DFT results

PET-MAD-S 1.6 (machine-learned potential) predicts that Al4P3As (space group R3m) has a modulus of rigidity (Hill average) of 45.28 GPa, an E_VRH of 113.4 GPa, an elastic constant C11 of 145.4 GPa, an elastic constant C12 of 46.28 GPa, an elastic constant C13 of 36.96 GPa and an elastic constant C33 of 155.8 GPa.
PET-MAD-S 1.6+D3(BJ) (machine-learned potential) gives InAl₂P₃ (space group I-4m2) a modulus of rigidity (Hill average) of 40.63 GPa, an E_VRH of 103.6 GPa, an elastic constant C11 of 139.5 GPa, an elastic constant C12 of 31.59 GPa, an elastic constant C13 of 59.04 GPa and an elastic constant C33 of 112.4 GPa.
PET-OMat-S (machine-learned potential) gives ordered TiGa₀.₅Al₀.₅ (space group Pmm2) a modulus of rigidity (Hill average) of 61.06 GPa and an E_VRH of 154.3 GPa.
PET-OMAD-S (machine-learned potential) gives GeBiTe₂ (space group C2/m) (remark: doubtful: it relaxed to a cell whose proportions differ from the given one's by over 8%) a modulus of rigidity (Hill average) of 16.78 GPa, an E_VRH of 45.52 GPa, an ω_max(Γ) of the simulation cell of 135.0 cm⁻¹, a relative energy E_rel (reference: R-3m ordering) of 18.76 meV per atom, a Poisson's ratio ν_H in the Hill approximation of 0.357 and a speed of sound (longitudinal, polycrystalline) of 3.139 km/s.
DFT (PBE) predicts that pucherite (bismuth vanadate) has a modulus of rigidity (Hill average) of 31.74 GPa and an E_VRH of 83.42 GPa.
r2SCAN+D3(BJ) predicts that HfPtS₄ (space group P3m1) (on the lattice of HfSnS4) has a modulus of rigidity (Hill average) of 20.47 GPa, an E_VRH of 48.30 GPa, an elastic constant C11 of 147.7 GPa, an elastic constant C12 of 28.21 GPa and an elastic constant C13 of 1.57 GPa.
SevenNet-0 (machine-learned potential) gives Fe₂MnNi₃B₆ (space group Amm2) a modulus of rigidity (Hill average) of 61.14 GPa, an E_VRH of 167.8 GPa, a Poisson's ratio ν_H in the Hill approximation of 0.372, a speed of sound (longitudinal, polycrystalline) of 6.566 km/s, a polycrystalline shear wave velocity of 2.964 km/s and a Debye characteristic temperature from elastic data of 495.4 K.
PET-MAD-S 1.6 (machine-learned potential) gives TaHf2C3 (space group P-3m1) a modulus of rigidity (Hill average) of 162.7 GPa, an E_VRH of 396.2 GPa, an elastic constant C11 of 445.5 GPa, an elastic constant C12 of 117.1 GPa, an elastic constant C13 of 144.9 GPa and an elastic constant C33 of 399.6 GPa.
MACE-MPA-0 (machine-learned potential) predicts that MgZnGe₂Sb₄ (space group I-4) has a modulus of rigidity (Hill average) of 11.60 GPa, an E_VRH of 32.01 GPa, an elastic constant C11 of 54.13 GPa, an elastic constant C12 of 40.49 GPa, an elastic constant C13 of 39.57 GPa and an elastic constant C33 of 52.82 GPa.
rigid-ion Morse (force field) predicts that zinc metasilicate (space group C2/m) has a modulus of rigidity (Hill average) of 84.27 GPa and an E_VRH of 219.7 GPa.
MACE-MPA-0 (machine-learned potential) predicts that GaAlSb2 (space group P3m1) has a modulus of rigidity (Hill average) of 25.70 GPa, an E_VRH of 66.03 GPa, an elastic constant C11 of 87.13 GPa, an elastic constant C12 of 38.02 GPa, an elastic constant C13 of 27.47 GPa and an elastic constant C33 of 99.04 GPa.
SevenNet-l3i5 (machine-learned potential) gives cubic perovskite PbSnO3 (space group Pm-3m) (at 5 GPa) a modulus of rigidity (Hill average) of 84.75 GPa, an E_VRH of 215.6 GPa, an elastic constant C11 of 286.5 GPa, an elastic constant C12 of 92.80 GPa, an elastic constant C44 of 77.53 GPa and a Poisson's ratio ν_H in the Hill approximation of 0.272.
DFT (PBE) gives zincblende boron phosphide a modulus of rigidity (Hill average) of 162.6 GPa, an E_VRH of 365.4 GPa, an elastic constant C11 of 339.9 GPa, an elastic constant C12 of 73.02 GPa and an elastic constant C44 of 185.5 GPa. In experiments on BP (F-43m), the shear modulus is 136 GPa, the Young's modulus is 362 GPa (polycrystal, nanoindentation), the C11 is 315 GPa (293 K), the C12 is 100 GPa (zincblende, 298 K, Brillouin scattering) and the C44 is 160 GPa (zincblende, 298 K, Brillouin scattering).
Stillinger-Weber (force field) predicts that ordered HgSe₀.₅Te₀.₅ (space group P3m1) has a modulus of rigidity (Hill average) of 16.06 GPa, an E_VRH of 43.20 GPa, an elastic constant C11 of 68.78 GPa, an elastic constant C12 of 36.82 GPa, an elastic constant C13 of 33.33 GPa and an elastic constant C33 of 72.72 GPa.
PET-OMat-S+D3(BJ) (machine-learned potential) predicts that GaNbC₂ (space group P6₃mc) has a modulus of rigidity (Hill average) of 49.63 GPa, an E_VRH of 134.5 GPa, an elastic constant C11 of 247.2 GPa, an elastic constant C12 of 138.6 GPa, an elastic constant C13 of 95.36 GPa and an elastic constant C33 of 247.1 GPa.
PET-OMat-S (machine-learned potential) gives PbSn₉ (space group C2) a modulus of rigidity (Hill average) of 12.76 GPa and an E_VRH of 34.77 GPa.
MACE-MPA-0+D3(BJ) (machine-learned potential) gives LiZnBiS₄ (space group I-4) (at 0.5 GPa) (remark: doubtful: it relaxed to a cell whose proportions differ from the given one's by over 8%) a modulus of rigidity (Hill average) of 14.26 GPa, an E_VRH of 38.38 GPa, an elastic constant C11 of 45.82 GPa, an elastic constant C12 of 34.75 GPa, an elastic constant C13 of 39.23 GPa and an elastic constant C33 of 66.67 GPa.
MACE-MPA-0 (machine-learned potential) gives TiMoCN (space group R3m) a modulus of rigidity (Hill average) of 102.2 GPa, an E_VRH of 270.2 GPa, an elastic constant C11 of 425.4 GPa, an elastic constant C12 of 225.9 GPa, an elastic constant C13 of 160.7 GPa and an elastic constant C33 of 356.0 GPa.
r2SCAN meta-GGA predicts that Pb₃SnSe₄ (space group Cmmm) has a modulus of rigidity (Hill average) of 30.12 GPa, an E_VRH of 75.66 GPa, a Poisson's ratio ν_H in the Hill approximation of 0.256, a speed of sound (longitudinal, polycrystalline) of 3.482 km/s and a polycrystalline shear wave velocity of 1.994 km/s.
SevenNet-0 (machine-learned potential) predicts that CdSiCS (space group P3m1) has a modulus of rigidity (Hill average) of 50.47 GPa, an E_VRH of 133.2 GPa, an elastic constant C11 of 185.5 GPa, an elastic constant C12 of 78.42 GPa, an elastic constant C13 of 78.03 GPa and an elastic constant C33 of 288.9 GPa.
GFN1-xTB (tight binding) gives Nb₄Se₃ (space group R-3m) a modulus of rigidity (Hill average) of 20.03 GPa, an E_VRH of 53.02 GPa, an elastic constant C11 of 70.94 GPa, an elastic constant C12 of 26.21 GPa, an elastic constant C13 of 42.44 GPa and an elastic constant C33 of 105.3 GPa.
PET-OMat-S (machine-learned potential) predicts that fcc aluminum has a modulus of rigidity (Hill average) of 26.87 GPa, an E_VRH of 72.12 GPa, an elastic constant C11 of 104.8 GPa, an elastic constant C12 of 61.69 GPa and an elastic constant C44 of 31.15 GPa. Experimentally, Al (Fm-3m) has a shear modulus of 24.5 GPa (annealed), a Young's modulus of 71 GPa (face-centered cubic), a C11 of 108 GPa (fcc), a C12 of 62.2 GPa (cubic, single crystal) and a C44 of 28.4 GPa (cubic, single crystal).
MEAM (force field) predicts that aluminum nitride (space group P6₃/mmc) (started as NiAs type) has a modulus of rigidity (Hill average) of 145.8 GPa, an E_VRH of 363.9 GPa, an E − E_ZB of 192.8 meV per atom, a Poisson's ratio ν_H in the Hill approximation of 0.248, a speed of sound (longitudinal, polycrystalline) of 10.70 km/s and a polycrystalline shear wave velocity of 6.196 km/s. In experiments on AlN (P63mc), the shear modulus is 126 GPa (ceramic, hot-pressed), the Poisson's ratio is 0.25 (ceramic, 298 K), the longitudinal speed of sound is 10.79 km/s (ceramic, average over several tests, plate impact tests) and the transverse speed of sound is 6280 m/s (ceramic). In experiments on AlN (phase not stated), the Young's modulus is 310 GPa (ceramic, liquid-phase sintered).
PET-MAD-S 1.6 (machine-learned potential) predicts that In₂AlNAs₂ (space group P3m1) has a modulus of rigidity (Hill average) of 34.26 GPa, an E_VRH of 89.26 GPa, an elastic constant C11 of 123.4 GPa, an elastic constant C12 of 48.51 GPa, an elastic constant C13 of 44.70 GPa and an elastic constant C33 of 158.7 GPa.
SevenNet-0 (machine-learned potential) predicts that PtIrNi₂Si₄ (space group Pm) has a modulus of rigidity (Hill average) of 39.40 GPa and an E_VRH of 109.0 GPa.
MACE-MPA-0 (machine-learned potential) predicts that CaSrNb₂O₆ (space group P4/mmm) has a modulus of rigidity (Hill average) of 68.23 GPa, an E_VRH of 181.9 GPa, an elastic constant C11 of 353.9 GPa, an elastic constant C12 of 97.75 GPa, an elastic constant C13 of 93.85 GPa and an elastic constant C33 of 354.7 GPa.
DFT (PBE) gives gray antimony (Sb) a modulus of rigidity (Hill average) of 23.62 GPa, an E_VRH of 57.70 GPa, an elastic constant C11 of 88.81 GPa, an elastic constant C12 of 23.81 GPa, an elastic constant C13 of 19.99 GPa and an elastic constant C33 of 36.10 GPa. Measurements on it find a shear modulus of 19.6 GPa (291 K), a Young's modulus of 80 GPa (293 K), a C11 of 101.3 GPa (single crystal, 295 K), a C12 of 32.2 GPa (α-As type), a C13 of 26.13 GPa (single crystal, 298 K) and a C33 of 44.9 GPa (α-As type).
DFT (PBEsol) gives AlBNAs (space group R3m) a modulus of rigidity (Hill average) of 103.2 GPa, an E_VRH of 252.8 GPa, an elastic constant C11 of 338.0 GPa, an elastic constant C12 of 72.77 GPa and an elastic constant C13 of 51.36 GPa.
SevenNet-l3i5 (machine-learned potential) gives Ba₃Ti₂SnO₉ (space group Cmm2) a modulus of rigidity (Hill average) of 81.01 GPa, an E_VRH of 200.2 GPa, a Poisson's ratio ν_H in the Hill approximation of 0.236, a speed of sound (longitudinal, polycrystalline) of 6.168 km/s, a polycrystalline shear wave velocity of 3.626 km/s and a Debye characteristic temperature from elastic data of 498.4 K.
PET-OMat-S (machine-learned potential) gives La₃InB (space group Pm-3m) a modulus of rigidity (Hill average) of 17.48 GPa, an E_VRH of 46.18 GPa, an elastic constant C11 of 64.20 GPa, an elastic constant C12 of 32.29 GPa, an elastic constant C44 of 18.58 GPa and a Poisson's ratio ν_H in the Hill approximation of 0.321.
DFT (PBE) gives K8SeS3 (space group Pm-3m) a modulus of rigidity (Hill average) of 9.32 GPa, an E_VRH of 23.78 GPa, an elastic constant C11 of 32.81 GPa, an elastic constant C12 of 10.14 GPa and an elastic constant C44 of 8.17 GPa.
SevenNet-0+D3(BJ) (machine-learned potential) gives NaTa3O8 (space group Pmmn) a modulus of rigidity (Hill average) of 25.48 GPa and an E_VRH of 67.61 GPa.